AgCs2SbCl6 double perovskite (Fm-3m, #225), (110)-plane biaxial strain: +2% / HSE06@PBE / calculated smallest direct gap: 3.239 eV
Ti2Hf2S4TeSe3, two-dimensional crystal, +0.75% uniaxial strain along the shortest lattice vector / r2SCAN / calculated smallest direct gap: 0.259 eV
GaInTe2 (P-6m2, #187) / LDA+SOC (remark: doubtful: the gap is so narrow that the bands may be crossed or inverted) / calculated smallest direct gap: 0.078 eV
Hf2SnSiO8 (Cmm2) / HSE06@PBE / calculated smallest direct gap: 4.517 eV
FeOCl-type ZrNI / HSE06@PBE / calculated smallest direct gap: 2.423 eV
RuIn3 (P42/mnm), +3.6% biaxial strain in the (001) plane / PBE (remark: doubtful: the gap is so narrow that the bands may be crossed or inverted) / calculated smallest direct gap: 0.603 eV
CaF2 (P42/mnm, #136), (001)-plane biaxial strain: +3.6% / r2SCAN / calculated smallest direct gap: 7.480 eV [measured: unstrained CaF2 (fluorite, Fm-3m): smallest direct gap 11.7 eV (single crystal, Γ15-Γ1 interband transition, above exciton peak, reflection spectra)]
Hf2Si3C5 (P3m1, #156), (11-20)-plane biaxial strain: +3% / HSE06@PBE / calculated smallest direct gap: 1.858 eV
W2S3Se (P-3m1, #164) / HSE06@PBE / calculated smallest direct gap: 2.194 eV
AlGa2N3 (P63mc, #186) / SCAN / calculated smallest direct gap: 3.082 eV [measured: AlGa2N3 (alloy, P63mc): band gap 4.09 eV (film, photoluminescence peak)]
Sr2TiSnO6 (I4/m) / LAK / calculated smallest direct gap: 3.611 eV
AlGaCu2O4 (P-3m1, #164), (0001)-plane biaxial strain: +2.4% / GW (G0W0 from PBE) / calculated smallest direct gap: 3.123 eV
wurtzite CuCl (P63mc), +2% biaxial strain in the (0001) plane, other dimensions held / PBE+rVV10L / calculated smallest direct gap: 0.394 eV [measured: unstrained CuCl (F-43m): band gap 3.3 eV]
AgLaO2 (P63/mmc, #194), at a pressure of 20 GPa / HSE06@PBE / calculated smallest direct gap: 4.156 eV
ZrGe2SiO8 (P3m1, #156) / HSE06 / calculated smallest direct gap: 5.115 eV
BiLi3S3 (R3c, #161), at a pressure of 15 GPa / HSE03 / calculated smallest direct gap: 2.777 eV